DFT results

HSE predicts that tetragonal LaNbO4 (I41/amd) (remark: without LO-TO splitting) has a highest zone-center phonon frequency of 895 cm-1. When LaNbO4 (C2/c) is measured, the highest zone-centre phonon is 803 cm⁻¹ (at room temperature, by Raman spectroscopy, on a polycrystal). PET-OMat-S (machine-learned potential) predicts that rhombohedral Ba3PtAu2As3 (R32) has a volume of 27.7 Å³/atom. PBEsol+DMFT predicts that tetragonal BaVNiP2 (I-4m2) has a largest lasting moment of a d shell in the paramagnet of 0.761 μB, a largest instantaneous moment of a d shell of 1.990 μB and a mass enhancement of the quasiparticles of 1.685. GGA-PBEsol gives orthorhombic ordered Cs0.6Li0.4Br (Imm2) a transverse speed of sound in a polycrystal of 1.381 km/s and an elastic Debye temperature of 143.7 K. GGA-PBEsol predicts that hexagonal TaNi5 (P-62m) has a volume of 11.4 Å³/atom. GGA-PBEsol predicts that rhombohedral Rb3Al2GaBi3H3 (R3) has a bulk modulus of 24 GPa. GGA-PBEsol gives rhombohedral Ag3NbSeTe3 (R3m) (remark: without LO-TO splitting) a highest zone-center phonon frequency of 278 cm-1. DFT-LDA gives cubic MnCu4In (F-43m) (+2% [110] uniaxial strain) a net magnetic moment of 0.66 μB/atom.